First-principles data

Al4NAs2P in P3m1, No. 156 | hybrid DFT (HSE06) | formation energy from the elements -0.56 eV per atom
TlCsGeCl5Br in Imm2, No. 44 | rSCAN | CBM effective mass 0.54 m_e
black phosphorus in Cmce, No. 64, -2.25% uniaxial strain along [100] | r²SCAN+D4 | density of states within about 0.2 eV of the Fermi energy 0.015 states/eV per atom | E(ε) − E(0) 6.096 meV atom⁻¹ | applied uniaxial stress (σ > 0 for tension) -4.475 GPa
scheelite-type yttrium arsenate | DFT-PBEsol | CBM effective mass 0.48 m_e
Ti2Ag2C in R-3m | PBEsol+DMFT | largest long-lived d-shell local moment in the paramagnetic state 0.066 μB | maximum instantaneous local moment of a d shell 1.572 μB | quasiparticle mass enhancement factor m*/mb 1.111
Pr2LiSe3H in Immm, No. 71 | DFT (r2SCAN) | V/N 21.2 Å³ per atom
Ga2CuAsS2 in I-4m2, No. 119 | DFT (r2SCAN) | formation energy from the elements -0.60 eV per atom
Ti2Mo2Pt in I4/mmm | DFT-PBEsol | resistivity ρ at 300 K 21.0 μΩ cm
delafossite CoPtO2, +1.5% biaxial strain in the (10-10) plane | DFT (r2SCAN) | lowest q = 0 optical phonon frequency ν_opt (minus sign if imaginary) 160.5 cm⁻¹
lithium thallium carbide (LiTlC) in F-43m, No. 216 | SCAN | V/N 14.1 Å³ per atom
AuPd2 intermetallic in I4/mmm, No. 139 | DFT-PBEsol | density of states within about 0.2 eV of the Fermi energy 1.366 states/eV per atom | mean carrier speed at the Fermi energy 2.993 10⁵ m/s | GH 46.55 GPa | E_VRH 129.3 GPa | elastic stiffness c11 277.3 GPa | elastic stiffness c12 130.0 GPa
ZnPbSeTe in R3m, No. 160 | hybrid DFT (HSE06) | calculated band-gap energy 1.25 eV
InBa2O3F in P4/nmm, No. 129, -2% biaxial strain in the (001) plane | DFT (r2SCAN) | E(ε) − E(0) 7.545 meV atom⁻¹ | average in-plane normal stress (+ tensile, − compressive) -3.597 GPa
Nb3AlC2N2 in P3m1 | AM05 | V/N 12.7 Å³ per atom
A15 V3Sb | AM05 (remark: without LO-TO splitting) | top zone-centre optical mode 283 cm⁻¹
chalcopyrite AgGaS2 in I-42d, +3% biaxial strain in the (110) plane | DFT (LDA) | calculated Eg (direct) 0.699 eV [experimental value: unstrained AgGaS2 (I-42d): band gap 2.73 eV (direct)]
ordered TaW0.5Mo0.5P2 in P3m1, No. 156 | MS-PBEl | calculated band-gap energy 0.00 eV
ZnInAlS4 in I-4, -1.5% biaxial strain in the (100) plane | r²SCAN+D3(BJ)-ATM | calculated band-gap energy 2.66 eV
mercury tin sulfide (HgSnS2) in R-3m, No. 166 | hybrid DFT (HSE06) | V/N 22.5 Å³ per atom
zinc blende aluminum nitride, -1.5% uniaxial strain along [111] | DFT (LDA) | V/N 10.1 Å³ per atom [experimental value: unstrained AlN (P63mc): volume 10.43 Å³/atom (diffraction)]
MnCo2Pb intermetallic in Fm-3m, No. 225 | HSEsol (remark: doubtful) | bulk modulus B 73 GPa
Rb4HICl2 in Cmmm, No. 65 | MACE-MPA-0 (machine-learned potential) | Debye characteristic temperature from elastic data 155.4 K
Sc2MnNiAu8 intermetallic in I4/mmm, No. 139 | DFT (r2SCAN) | lowest q = 0 optical phonon frequency ν_opt (minus sign if imaginary) 33.02 cm⁻¹
niobium vanadium fluoride (NbVF6) in I4/mmm, No. 139, +0.5% uniaxial strain along [110] | CHGNet 0.3.0 (machine-learned potential) | V/N 17.2 Å³ per atom
CdZn3Hg2S5Se in Cm | DFT (r2SCAN) | direction-averaged hole mass mh (harmonic mean) 0.301 m_e
Ru2SrS4O2 in C2, No. 5, +2% biaxial strain in the (001) plane | MACE-MPA-0 (machine-learned potential) (remark: doubtful: it relaxed to a cell whose proportions differ from the given one's by over 8%; without LO-TO splitting) | top zone-centre optical mode 440 cm⁻¹
hafnium tantalum carbide (HfTa3C4) in Cmmm, No. 65 | hybrid DFT (HSE06) | lowest q = 0 optical phonon frequency ν_opt (minus sign if imaginary) 89.15 cm⁻¹
silver nickel tin sulfide (Ag2NiSnS4) in Fmm2, No. 42 | DFT-PBEsol | V/N 21.1 Å³ per atom
calcium aluminum gallium silicide (CaAl2GaSi) in I4mm, No. 107, on the lattice of BaAl2GaSi | DFT-PBEsol | density of states within about 0.2 eV of the Fermi energy 0.410 states/eV per atom
TaNbCo3Ag intermetallic in R3m, No. 160, on the lattice of TaNbCo3Cu | hybrid DFT (HSE06) | lowest q = 0 optical phonon frequency ν_opt (minus sign if imaginary) -95.89 cm⁻¹
Au2Pd3In intermetallic in P-6m2, No. 187 | SevenNet-l3i5 (machine-learned potential) | lowest q = 0 optical phonon frequency ν_opt (minus sign if imaginary) 25.54 cm⁻¹
VAu2 in Cmcm | HSEsol | calculated band-gap energy 0.00 eV